Benchmark for Bi2CoO3(SO4) (Pbcm)

Volume. Calculations give 13.58 Å³/atom with r²SCAN+U+rVV10. Experiment gives 13.82 Å³/atom (diffraction).